Calculated properties

Calculations on Ag3AsSe3 in R3c with r2SCAN yield a lattice constant a of 11.38 Å, a lattice constant c of 8.961 Å, a density of 6.305 g/cm³, a mean distance to the nearest neighbour of 2.486 Å, a shortest distance from Ag to its first shell of neighbours of 2.557 Å and a longest distance from Ag to its first shell of neighbours of 2.840 Å. In experiments on it, a = 11.299, c = 8.759 Å (diffraction).
Calculations on PdIn<sub>2</sub>F<sub>5</sub> in P4/mmm with OFR2 yield a density of states within about 0.2 eV of the Fermi level of 0.066 states/eV per atom.
Calculations on CsBe<sub>4</sub>As<sub>3</sub> in P4/mmm with r²SCAN+SOC yield a computed band gap of 0.80 eV.
Calculations on Ca<sub>2</sub>ZrTiO<sub>6</sub> in P4/mmm with revTPSS (remark: doubtful) yield an electron effective mass of 0.67 electron masses.
With PET-OMAD-S (machine-learned potential), we obtain for strontium orthostannate in P4<sub>2</sub>/ncm (under biaxial strain of +3.6% in the (001) plane, other dimensions fixed) an energy relative to the unstrained cell of 25.90 meV/atom and a mean in-plane stress, positive in tension of 7.147 GPa.
With r²SCAN+D3(BJ), we obtain for TiReS3Se in R3m a density of states within about 0.2 eV of the Fermi level of 0.492 states/eV per atom, a spin polarisation near the Fermi level of 60.61 %, a shear modulus (Hill average) of 24.97 GPa, a Young's modulus (Hill average) of 65.24 GPa, an elastic constant C11 of 141.7 GPa and an elastic constant C12 of 95.79 GPa.
Calculations on Co<sub>2</sub>AgNi in P4/mmm with r2SCAN yield a density of states within about 0.2 eV of the Fermi level of 0.980 states/eV per atom, a spin polarisation near the Fermi level of -75.48 % and a largest spin moment on one atom of 2.071 μB.
With r2SCAN, we obtain for HfTiPt<sub>2</sub>Cu<sub>2</sub>In<sub>2</sub> in I-4 a density of 11.86 g/cm³, a mean distance to the nearest neighbour of 2.689 Å, a lattice constant a of 6.515 Å, a lattice constant c of 12.85 Å and a mean distance from the Pt site to its 11 nearest neighbours of 2.862 Å.